DFT results

crystal & space group & case & functional & volume [A^3/atom] & measured \\
\hline
SnGeSi & C2/m & - & BEEF-vdW & 26.6 & - \\
C4N6 & Cmce & at 6 GPa & HSE06+D3(BJ) & 10.8 & C4N6 (Cmce) at ambient pressure: volume 14.21 Å³/atom (150 K, diffraction) \\
Ir$_3$Au & Cmmm & - & r²SCAN & 14.9 & - \\
V$_2$Al & Cmcm & - & LDA & 13.1 & - \\